Crystal & Space group & System & Functional & Remark & Result & expt. \\
\hline
Nb4AlSiC2 & P-6m2 & (11-20) surface, 4.7 Å film & HISS & - & near-Fermi-level density of states (DOS, window half-width ≈ 0.2 eV) 0.289 states/eV per atom & - \\
Hf3Si & I4/mmm, #139 & - & r²SCAN & - & near-Fermi-level density of states (DOS, window half-width ≈ 0.2 eV) 0.593 states/eV per atom; average Fermi velocity 4.044 10⁵ m/s & - \\
Mn2Rh6B & Fm-3m, #225 & (111) surface, 13.4 Å thick film & r²SCAN & - & near-Fermi-level density of states (DOS, window half-width ≈ 0.2 eV) 0.828 states/eV per atom; spin polarisation in the vicinity of the Fermi level 21.64 %; largest atomic spin magnetic moment 4.384 μB & - \\
WVS4 & Cm & sheet, 2 layers & rev-vdW-DF2 & - & near-Fermi-level density of states (DOS, window half-width ≈ 0.2 eV) 0.529 states/eV per atom & - \\
Co3Ag & P-6m2 & (11-20) surface, 6.4 Å film & PBEsol & - & near-Fermi-level density of states (DOS, window half-width ≈ 0.2 eV) 0.982 states/eV per atom; spin polarisation in the vicinity of the Fermi level -73.40 %; largest atomic spin magnetic moment 1.900 μB & - \\
Ti3Zn2Ga & P4/mmm & (110) surface, 4.0 Å film & LDA & - & near-Fermi-level density of states (DOS, window half-width ≈ 0.2 eV) 1.876 states/eV per atom & - \\
LaCu2F6 & C2/m & - & HISS & - & near-Fermi-level density of states (DOS, window half-width ≈ 0.2 eV) 0.197 states/eV per atom; spin polarisation in the vicinity of the Fermi level -100 %; largest atomic spin magnetic moment 0.447 μB & - \\
La2PtAl6Si4 & R-3m, #166 & (10-11) surface, 7.2 Å thick film & mBEEF & - & near-Fermi-level density of states (DOS, window half-width ≈ 0.2 eV) 0.287 states/eV per atom & - \\
Co8Al & I4/mmm, #139 & (001) surface, 7.0 Å thick film & r²SCAN & - & near-Fermi-level density of states (DOS, window half-width ≈ 0.2 eV) 0.695 states/eV per atom; spin polarisation in the vicinity of the Fermi level -47.35 %; largest atomic spin magnetic moment 1.965 μB & - \\
Ba2YOsO6 & Fm-3m, #225 & (110) surface, 11.8 Å thick film & r²SCAN & not the ground state & near-Fermi-level density of states (DOS, window half-width ≈ 0.2 eV) 0.207 states/eV per atom; spin polarisation in the vicinity of the Fermi level -1.36 %; largest atomic spin magnetic moment 1.514 μB & - \\
Fe4Co3PtNi2 & P4mm & (110) surface, 8.0 Å film & HSE06 & - & near-Fermi-level density of states (DOS, window half-width ≈ 0.2 eV) 0.285 states/eV per atom; spin polarisation in the vicinity of the Fermi level 9.70 %; largest atomic spin magnetic moment 3.401 μB & - \\
HoTiGe & P4/nmm, #129 & - & PBEsol+SOC & - & near-Fermi-level density of states (DOS, window half-width ≈ 0.2 eV) 1.885 states/eV per atom; largest atomic spin magnetic moment 3.489 μB; highest atom-resolved orbital moment mL in absolute value 3.654 μB & ordered moment = 10 μB (for Ho, at 2 K, by neutron diffraction, on a powder) \\
NiCu & C2/m, #12 & (001) surface, 12.7 Å thick film & vdW-DF-cx & - & near-Fermi-level density of states (DOS, window half-width ≈ 0.2 eV) 1.239 states/eV per atom; largest atomic spin magnetic moment 0.331 μB & - \\
Rh3Cu7 & C2/m, #12 & - & HSEsol & - & near-Fermi-level density of states (DOS, window half-width ≈ 0.2 eV) 0.515 states/eV per atom & - \\
Zr4N5 & - & (100) slab, ~11 Å thick, outermost N replaced by P & SOGGA & - & near-Fermi-level density of states (DOS, window half-width ≈ 0.2 eV) 0.163 states/eV per atom & - \\
Co2AgAl & P-6m2, #187 & (11-20) surface, 6.7 Å thick film & r2SCAN+rVV10 & - & near-Fermi-level density of states (DOS, window half-width ≈ 0.2 eV) 0.484 states/eV per atom; spin polarisation in the vicinity of the Fermi level -30.91 %; largest atomic spin magnetic moment 1.946 μB & - \\